Compound & Space group & Case & Method & Result & measured \\
\hline
InGa₂Sn₃ & I4̄m2, #119 & - & PET-OMAD-S (machine-learned potential) & energy of formation 0.05 eV/atom & - \\
SnO2 & P3221 & - & PBE & calculated smallest direct gap 1.934 eV & SnO2 (P42/mnm): band gap 3.59 eV \\
rock salt caesium bromide & Fm3̄m, #225 & neutral O at an interstitial site, 32-atom cell, Br-rich & SevenNet-l3i5+D3(BJ) (machine-learned potential) & defect formation energy 0.98 eV & - \\
Cd₂HgS₂Se & Cm, #8 & (010)-oriented surface, 8.3 Å film & HSE06@PBE & electron affinity 4.31 eV & - \\